First-principles data

formula; space group; system; method; remark; result; experiment
triclinic SbBO₃; #2; two-dimensional crystal, 4L; HSE03; -; calculated direct gap Eg,dir 4.563 eV; -
tetragonal PbB₂Se₄; #97; (100) face, 14.8 Å thick; HSE06; -; calculated direct gap Eg,dir 2.480 eV; -
CsAgCdTe2; I-4m2; -; N12-SX; -; calculated direct gap Eg,dir 1.772 eV; -
Pd3Zn2O8; C2/m; (100) surface, 9.4 Å film; HSE06; -; calculated direct gap Eg,dir 3.163 eV; -
hexagonal diamond Si; P63/mmc; (10-11) surface, 7.3 Å film, hydrogen-capped; HSE06; -; "calculated direct gap Eg,dir 2.047 eV; E_surf with the bulk solid and H₂ molecules as reference states 0.270 J m-2"; bulk Si (phase not stated): smallest direct gap = 3.4 eV (4.2 K, at Γ point)
trigonal RbSnInCl₆; #149; (112̄0) face, 10.6 Å thick; MS1; -; calculated direct gap Eg,dir 3.513 eV; -
monoclinic KICl₂; #15; (001) face, 8.7 Å thick; sX-LDA; -; calculated direct gap Eg,dir 3.352 eV; -
CuGaTe₂; -; thin film exposing the (110) face, thickness ≈ 8 Å, Se substituted for the outermost Te; LDA; -; calculated direct gap Eg,dir 0.995 eV; -
monoclinic Ca₂ScBiO₆; #14; (010) face, 11.5 Å thick; HSE06; -; calculated direct gap Eg,dir 2.851 eV; -
trigonal MgZn₂N₂; #164; (112̄0) face, 5.0 Å thick; HISS; -; calculated direct gap Eg,dir 1.322 eV; -
monoclinic SnBiSbTe₄; #10; -; rev-vdW-DF2; -; calculated direct gap Eg,dir 0.349 eV; -
monoclinic Ga₄Al₂AsSb₅; #5; -; r2SCAN+D3(BJ)-ATM; -; calculated direct gap Eg,dir 0.815 eV; -
CuZnGaSe3; Cm; (010) surface, 7.9 Å film; HISS; -; calculated direct gap Eg,dir 2.789 eV; -
monoclinic ScTaO₄; #10; -; rVV10; -; calculated direct gap Eg,dir 3.261 eV; -
beta-TeI; #12; two-dimensional crystal, 1-layer-thick film; vdW-DF3-opt1; -; calculated direct gap Eg,dir 1.134 eV; bulk TeI (P-1): band gap = 1.1 eV (300 K, thermal activation)
orthorhombic SrO₃; #41; (100) face, 14.7 Å thick; HSE12; -; calculated direct gap Eg,dir 5.067 eV; -
ZrO₂; -; thin film exposing the (110) face, thickness ≈ 7 Å, Se substituted for the outermost O; r2SCAN; doubtful: the gap is so narrow that the bands may be crossed or inverted; calculated direct gap Eg,dir 0.359 eV; -
monoclinic MgCd₃Te₄; #8; -; PBEsol; -; calculated direct gap Eg,dir 1.032 eV; -
monoclinic Cd₃Zn₂Te₅; #8; -; HISS; -; "calculated direct gap Eg,dir 2.018 eV; directionally averaged hole effective mass (harmonic mean) 0.242 m₀"; Zn0.40Cd0.60Te (alloy, F-43m): band gap = 1.84 eV (film, 4.5 K, exciton photoluminescence plus binding energy)
orthorhombic At; #64; two-dimensional crystal, 4L; HSE12s; -; calculated direct gap Eg,dir 1.601 eV; -
tetragonal BaSe₂S; #113; (100) face, 7.1 Å thick; HSE03; -; calculated direct gap Eg,dir 2.103 eV; -
rhombohedral HgInPSe; #160; (112̄0) face, 12.6 Å thick; BEEF-vdW; -; calculated direct gap Eg,dir 0.724 eV; -
tetragonal BeZnTe₂; #122; (110) face, 8.3 Å thick; HSE06; -; calculated direct gap Eg,dir 3.028 eV; -
rhombohedral Li₃CuCl₄; #160; (112̄0) face, 7.6 Å thick; r2SCAN; -; calculated direct gap Eg,dir 3.080 eV; -